{"compound": "(112̄0)-oriented AgCrS₂ surface", "space_group": "R3m, no. 160", "system": "t_film = 5.3 Å", "method": "GGA-PBE", "computed VBM–CBM gap [eV]": 0.00}
{"compound": "(112̄0)-oriented Mg₃P₂ surface", "space_group": "P3̄m1, no. 164", "system": "t_film = 12.4 Å", "method": "HSE06 hybrid DFT", "computed VBM–CBM gap [eV]": 1.62, "expt.": "bulk Mg3P2 (Ia-3): band gap = 1.6 eV (approximate value)"}
{"compound": "(101̄0)-oriented BiPd surface", "space_group": "P6₃/mmc, no. 194", "system": "t_film = 3.7 Å", "method": "GGA-PBEsol", "computed VBM–CBM gap [eV]": 0.00, "expt.": "bulk BiPd (orthorhombic, Cmc21): band gap = 0 eV (a metal, no gap)"}
{"compound": "RhCo", "system": "(001)-oriented film, t_film ≈ 8 Å, surface ∥ parent {10-11}_hex, Ru replacing the outermost Co", "method": "GGA-PBE", "computed VBM–CBM gap [eV]": 0.00}
{"compound": "SnPtS₂Se₂", "space_group": "Pm, no. 6", "system": "free-standing 2D crystal, 2-layer-thick film", "method": "r2SCAN+rVV10", "computed VBM–CBM gap [eV]": 1.00}
{"compound": "wurtzite ZnTe", "space_group": "P63mc", "method": "PBE0@PBE", "computed VBM–CBM gap [eV]": 2.96, "expt.": "ZnTe (P63mc): band gap = 2.3 eV (nanostructure, micro-photoluminescence of single nanowires at room temperature)"}
{"compound": "Ga5As4Sb", "space_group": "Imm2", "system": "(100) surface, 8.2 Å film", "method": "PBE+D3", "computed VBM–CBM gap [eV]": 0.92}
{"compound": "TaGe2", "space_group": "P6222", "method": "vdW-DF-cx", "computed VBM–CBM gap [eV]": 0.00, "expt.": "band gap = 0 eV (C40, a metal, no gap)"}
{"compound": "Cu2GaBS4", "space_group": "I-4", "system": "(100) surface, 12.7 Å film", "method": "PBE+D3(BJ)", "computed VBM–CBM gap [eV]": 1.19}
{"compound": "(101̄1)-oriented AuCu₄ surface", "space_group": "R3̄m, no. 166", "system": "t_film = 9.2 Å", "method": "r2SCAN+rVV10", "computed VBM–CBM gap [eV]": 0.00}
{"compound": "(010)-oriented NiCu₅ surface", "space_group": "C2/m, no. 12", "system": "t_film = 3.8 Å", "method": "r2SCAN meta-GGA", "computed VBM–CBM gap [eV]": 0.00}
{"compound": "(010)-oriented Na₂Te surface", "space_group": "Pnma, no. 62", "system": "t_film = 4.8 Å", "method": "GGA-PBE", "computed VBM–CBM gap [eV]": 1.73}
{"compound": "rock-salt NaCl", "space_group": "Fm3̄m, no. 225", "method": "GGA-PBEsol", "computed VBM–CBM gap [eV]": 5.02, "expt.": "band gap = 8.97 eV"}
{"compound": "(100)-oriented monoclinic GaAlO₃ surface", "space_group": "C2/m, no. 12", "system": "t_film = 17.5 Å", "method": "PBE+D3", "computed VBM–CBM gap [eV]": 3.17, "expt.": "GaAlO3 (alloy, R-3c): band gap = 6.45 eV (film, XPS energy-loss onset)"}
{"compound": "rock-salt InP", "space_group": "Fm-3m", "system": "(110) surface, 5.8 Å film", "method": "revPBE", "computed VBM–CBM gap [eV]": 0.00, "expt.": "InP (phase not stated): band gap = 1.35 eV (p-type layer)"}
{"compound": "ordered Ga₀.₇₅Al₀.₂₅As", "space_group": "P3m1, no. 156", "method": "TPSS", "computed VBM–CBM gap [eV]": 0.73, "expt.": "Ga0.75Al0.25As (alloy, F-43m): band gap = 1.81 eV (film, 300 K, direct, reflectivity)"}